lammerite (Cu3(AsO4)2): calculated and measured properties

### Density
| source | value | notes |
|---|---|---|
| r2SCAN+U | 5.24 g/cm³ | calculated |
| DFT (r2SCAN) | 5.24 g/cm³ | calculated |
| PBE0 | 5.18 g/cm³ | calculated |
| expt. | 5.18 g/cm³ | lammerite |
| expt. | 5.16 g/cm³ | monoclinic |
| expt. | 5.263 g/cm³ | lammerite, X-ray density from cell |
| expt. | 5.032 g/cm³ | synthetic monoclinic P21/c, X-ray density from cell |

### Formation energy
| source | value | notes |
|---|---|---|
| r2SCAN+U | -1.177 eV/atom | calculated |
| DFT (r2SCAN) | -1.077 eV/atom | calculated |
| PBE0 | -1.055 eV/atom | calculated |
| expt. | -1522.6 kJ/mol, or -1.2139 eV/atom | formation enthalpy, 298 K |

### Volume
| source | value | notes |
|---|---|---|
| DFT (r2SCAN) | 11.41 Å³/atom | calculated |
| PBE0 | 11.54 Å³/atom | calculated |
| r2SCAN+U | 11.21 Å³/atom | calculated |
| expt. | 11.85 Å³/atom | diffraction |
| expt. | 11.37 Å³/atom | diffraction |